compound & symmetry & system & measured & method & remark & calculated energy band gap [eV] \\
\hline
tetragonal Hg$_{5}$SeTe$_{4}$ & No. 119 & sheared by +1.8% between the [001] and [110] axes & - & PBEsol & - & 0.00 \\
Co3Ni & Pmmn & - & - & TASK & - & 0.00 \\
orthorhombic Te (tellurium) & No. 19 & - & Te (P3121): band gap = 0.33 eV (298 K) & rev-vdW-DF2 & - & 0.00 \\
tetragonal La$_{5}$AgS$_{8}$ & No. 82 & - & - & PBEsol & - & 1.40 \\
Al3Ga4N4As3 & Imm2 & - & - & revTPSS & - & 0.00 \\
HfZrTaS6 & P3m1 & - & - & HSE06+D3(BJ) & - & 0.00 \\
C12H12N2Te2 & P-1 & - & - & DSH & - & 3.32 \\
rhombohedral LiIrSn$_{2}$O$_{6}$ & No. 146 & - & - & HISS & - & 2.92 \\
orthorhombic Ta$_{7}$W & No. 65 & uniaxial strain ε = -1% along [100] & - & OFR2 & - & 0.00 \\
hexagonal Pt$_{2}$In & No. 194 & -1% (0001) biaxial strain & - & r²SCAN & - & 0.00 \\
CuSnO2 & Imma & - & - & HSE06+D3 & not the ground state & 1.48 \\
tetragonal Nb$_{3}$Fe & No. 123 & - & - & PBEsol & - & 0.00 \\
orthorhombic Pb$_{2}$SnHf$_{3}$O$_{9}$ & No. 65 & constrained to the Pb$_{2}$SnTi$_{3}$O$_{9}$ lattice & - & GW (G0W0@r²SCAN) & - & 2.76 \\
Cs2NaLaF6 & I4/m & on the lattice of Rb2NaLaF6 & - & HSE06 & - & 9.09 \\
monoclinic C$_{6}$Cl$_{2}$N$_{2}$S$_{4}$ & No. 14 & at a pressure of 6 GPa & - & DD-r²SCANH & - & 0.89 \\
monoclinic ScGa$_{2}$AlN$_{4}$ & No. 6 & at a pressure of 6 GPa & - & PBE0 & - & 4.96 \\
HfZrMoS6 & P312 & - & - & PBEsol+DMFT & - & 0.00 \\
CSe2 & Pbcn & - & - & LDA & - & 1.47 \\
monoclinic Sr$_{2}$GeO$_{2}$Te$_{2}$ & No. 12 & - & - & HSE12 & - & 1.47 \\
Ba3Nb2TiO9 & P-3m1 & at 10 GPa & - & HSE06 & - & 0.00 \\
Cu3Sc3SiSe8 & P-4 & on the lattice of Cu3Ga3SiSe8 & - & HSE06 & - & 2.29 \\
triclinic NaSbV$_{4}$O$_{12}$ & No. 2 & +2% (001) biaxial strain & - & WC & - & 1.50 \\
TiNiGe half-Heusler & - & - & - & HSEsol & - & 0.88 \\
monoclinic MnO (manganous oxide) & No. 8 & at a pressure of 4 GPa & MnO (Fm-3m) at ambient pressure: band gap = 4.1 eV (powder, O K-edge x-ray emission and absorption) & BLYP & - & 0.25 \\